formula & space group & system & method & longitudinal speed of sound in a polycrystal [km/s] & transverse speed of sound in a polycrystal [km/s] & elastic Debye temperature [K] & experimental value \\
\hline
ZrPtGe & F-43m & -3% uniaxial strain along [110] & PBEsol & 4.924 & 2.500 & 312.5 & - \\
cubic MoRu₃ & Pm3̄m & - & PBEsol & 6.859 & 3.854 & 532.1 & - \\
cubic CaPb₃Se₄ & Pm3̄m & - & PBE & 3.470 & 1.977 & 212.5 & - \\
cubic zinc monoselenide & - & -1.6% biaxial strain parallel to (001) & PBEsol & 4.450 & 2.290 & 272.4 & unstrained ZnSe (F-43m): longitudinal speed of sound = 4.27 km/s (298 K), transverse speed of sound = 2.46 km/s; unstrained ZnSe (cubic, F-43m): Debye temperature = 270 K (single crystal) \\
zinc-blende indium monoarsenide & - & - & PET-OMAD-S (machine-learned potential) & 4.003 & 2.172 & 236.9 & longitudinal speed of sound = 4.35 km/s, transverse speed of sound = 2.35 km/s, Debye temperature = 262 K \\
L12 Ag₃In & - & - & PET-OMAD-S (machine-learned potential) & 3.448 & 1.431 & 184.8 & - \\
rock-salt scandium monoarsenide & - & - & PET-OMAD-S (machine-learned potential) & 5.598 & 3.196 & 390.7 & - \\
LuAg & Pm-3m & - & PET-MAD-S 1.6 (machine-learned potential) & 3.289 & 1.686 & 201.2 & - \\
antifluorite dimagnesium germanide & Fm3̄m & 4.5 GPa & PBEsol & 6.366 & 3.835 & 465.5 & Mg2Ge (Fm-3m) at ambient pressure: Debye temperature = 492 K (single crystal, from elastic constants) \\
cubic Ga₄N₃P & P4̄3m & - & PET-OMAD-S (machine-learned potential) & 6.698 & 3.781 & 528.0 & - \\
tetragonal Mo₂O₈PbSr & I4̄ & - & LDA & 4.602 & 2.297 & 318.3 & - \\
epsilon-cobalt monosilicide & - & 1.5 GPa & PBEsol & 7.840 & 4.358 & 660.2 & CoSi (B20, P213) at ambient pressure: Debye temperature = 625 K (from elastic constants) \\
L12 AlZr₃ & - & - & PBEsol & 5.458 & 3.065 & 372.2 & - \\
cubic B₃GaP₄ & P4̄3m & - & PET-MAD-S 1.6 (machine-learned potential) & 9.163 & 5.693 & 782.7 & - \\
chalcopyrite GaP₀.₅As₀.₅ & I4̄2d & - & PBEsol & 5.272 & 3.173 & 376.8 & - \\
rhombohedral B₆Hf₂V & R3̄m & - & LDA & 7.892 & 5.013 & 790.4 & - \\
rhombohedral ordered Sc₀.₅In₀.₅N & R3̄m & +1.2% biaxial strain parallel to (101̄0) & PBEsol & 7.012 & 3.982 & 574.8 & - \\
trigonal zinc silicon nitride & P3m1 & +2% biaxial strain parallel to (0001) & PBEsol & 7.792 & 4.385 & 658.3 & - \\
antifluorite dipotassium selenide & - & - & PET-OMAD-S (machine-learned potential) & 3.337 & 1.807 & 180.6 & - \\
AuCu3-type In₃Y & - & - & PET-OMAD-S (machine-learned potential) & 3.624 & 1.980 & 228.7 & - \\
trigonal AlGeHSr & P3m1 & +2% biaxial strain parallel to (0001) & PBEsol & 4.906 & 3.121 & 381.6 & - \\
rock-salt sodium fluoride & - & - & PBEsol & 5.712 & 3.364 & 477.9 & longitudinal speed of sound = 5.663 km/s (NaCl structure, polycrystal, derived from elastic constants and density, VRH average), transverse speed of sound = 3.33 km/s (isotropic speed), Debye temperature = 491 K \\
cubic ordered AlSb₀.₇₅As₀.₂₅ & P4̄3m & - & PET-OMAD-S (machine-learned potential) & 4.790 & 2.711 & 297.5 & - \\
cubic C₄Ta₃Zr & Pm3̄m & - & PBEsol & 7.036 & 4.250 & 622.7 & - \\